Crystal	Space group	System	Method	Remark	Result	observed
mercury(II) cyanamide (HgCN2)	P21/c	substitutional Zn impurity at the Hg site, 1 out of 8	mBJ	-	calculated width of the largest electronic gap close to EF 3.018 eV; calculated occupied-unoccupied gap 3.018 eV	-
silver bichromate (Ag2Cr2O7)	C2/m	-	hybrid DFT (HSE06)	-	calculated width of the largest electronic gap close to EF 2.536 eV; calculated occupied-unoccupied gap 2.536 eV	-
strontium hydride iodide (SrHI)	P4/nmm	substitutional Br impurity at the I site, 12.5% Br substitution	HSE03+SOC	-	calculated width of the largest electronic gap close to EF 4.010 eV; calculated occupied-unoccupied gap 4.010 eV	-
ordered In0.25Al0.75Sb	I-42m	substitutional As impurity at the Sb site, 25% As substitution	DD-RSH-CAM+SOC	-	calculated width of the largest electronic gap close to EF 1.248 eV; calculated occupied-unoccupied gap 1.248 eV	-
MgS5Se3Zn7	P3m1	-	B1WC	-	calculated width of the largest electronic gap close to EF 2.582 eV; calculated occupied-unoccupied gap 2.582 eV	-
Ge8S3Se3Te2	Cm	substitutional Pb impurity at the Ge site (site 2 of 6), 1 out of 16	HISS	-	calculated width of the largest electronic gap close to EF 1.353 eV; calculated occupied-unoccupied gap 1.353 eV	-
Sc2BiSbTe6	P1	Cd substituting for Sc (site 2 of 2), 1 in 6	HSE06+D3(BJ)	-	calculated width of the largest electronic gap close to EF 1.089 eV; calculated occupied-unoccupied gap 0.000 eV	-
Cd2F5K	Immm	neutral F vacancy (3-fold site), simulation box of 32 atoms	r2SCAN+rVV10	-	calculated width of the largest electronic gap close to EF 3.373 eV; calculated occupied-unoccupied gap 0.000 eV	-
CuF6Rh	R-3	substitutional Bi impurity at the Rh site, 1 out of 4	TASK	-	calculated width of the largest electronic gap close to EF 0.910 eV; calculated occupied-unoccupied gap 0.000 eV	-
stannite Cu2ZnGeS4	I-42m	V substituting for Cu, 1 in 10	hybrid DFT (HSE06)	doubtful: the moment doesn't fit the electron count, so bands are partly filled on this k-mesh	calculated width of the largest electronic gap close to EF 0.944 eV; calculated occupied-unoccupied gap 0.000 eV; net magnetic moment of the simulation cell (spin only) 1.25 Bohr magnetons; highest spin magnetic moment among all atomic sites 1.244 Bohr magnetons	undoped Cu2ZnGeS4 (stannite, I-42m): band gap = 2.25 eV (300 K, direct)
orthorhombic copper germanate	-	substitutional Co impurity at the Cu site, 1 out of 6	r2SCAN+rVV10	not the ground state; doubtful	calculated width of the largest electronic gap close to EF 0.666 eV; calculated occupied-unoccupied gap 0.666 eV	undoped CuGeO3 (orthorhombic chain germanate, Pmma): band gap = 3.5 eV (optical absorption)
AgAuS	P21/m	neutral S vacancy, simulation box of 36 atoms	rVV10	-	calculated width of the largest electronic gap close to EF 0.717 eV; calculated occupied-unoccupied gap 0.717 eV	-
GeS3Se5Sn3	P3m1	-	HISS	-	calculated width of the largest electronic gap close to EF 0.919 eV; calculated occupied-unoccupied gap 0.919 eV	-
As4Ga5InSb2	Pmm2	substitutional Si impurity at the Ga site (site 3 of 5), 1 out of 10	hybrid DFT (HSE06)	-	calculated width of the largest electronic gap close to EF 0.354 eV; calculated occupied-unoccupied gap 0.000 eV	-
O7Ta2Th	P-1	-	DD-r2SCANH	-	calculated width of the largest electronic gap close to EF 4.928 eV; calculated occupied-unoccupied gap 4.928 eV	-
Li2ZnSnS4	Pc	-	DFT (LDA)	-	calculated width of the largest electronic gap close to EF 2.084 eV; calculated occupied-unoccupied gap 2.084 eV	band gap = 2.87 eV (powder, diffuse reflectance)
AgNCO	R-3	Co substituting for Ag, 1 in 6	hybrid DFT (HSE06)	-	calculated width of the largest electronic gap close to EF 2.741 eV; calculated occupied-unoccupied gap 2.741 eV; net magnetic moment of the simulation cell (spin only) 2 Bohr magnetons; highest spin magnetic moment among all atomic sites 1.925 Bohr magnetons	-
rubidium lithium molybdate (RbLiMoO4)	Cc	-	hybrid DFT (HSE06)	-	calculated width of the largest electronic gap close to EF 6.252 eV; calculated occupied-unoccupied gap 6.252 eV	-
Ni2O7PV	Cm	-	DSH	-	calculated width of the largest electronic gap close to EF 4.575 eV; calculated occupied-unoccupied gap 4.575 eV; highest spin magnetic moment among all atomic sites 1.842 Bohr magnetons	-
K3NbSe2Te2	Fmm2	neutral K vacancy (next to 4 Se and 2 Te), simulation box of 32 atoms	DFT (r2SCAN)	-	calculated width of the largest electronic gap close to EF 1.624 eV; calculated occupied-unoccupied gap 0.000 eV	-
B2S4Sr	P2/m	substitutional As impurity at the S site (site 1 of 2), 1 out of 16	SCAN+rVV10	-	calculated width of the largest electronic gap close to EF 1.400 eV; calculated occupied-unoccupied gap 0.628 eV	-
BeMgO4Zn2	I-42m	neutral antisite Be on the Zn sublattice, simulation box of 40 atoms	DFT-PBEsol	-	calculated width of the largest electronic gap close to EF 2.248 eV; calculated occupied-unoccupied gap 2.248 eV	-
AlGaN4Sc2	C2/m	neutral antisite Al on the Sc sublattice, simulation box of 32 atoms	DD-r2SCANH	-	calculated width of the largest electronic gap close to EF 2.756 eV; calculated occupied-unoccupied gap 2.756 eV	-
Ga5AlP3Sb3	Pmm2	neutral Al-on-P antisite (site 3 of 3), 24-atom cell	DSH	doubtful: the moment doesn't fit the electron count, so bands are partly filled on this k-mesh	calculated width of the largest electronic gap close to EF 0.490 eV; calculated occupied-unoccupied gap 0.000 eV; net magnetic moment of the simulation cell (spin only) 1.25 Bohr magnetons; highest spin magnetic moment among all atomic sites 0.246 Bohr magnetons	-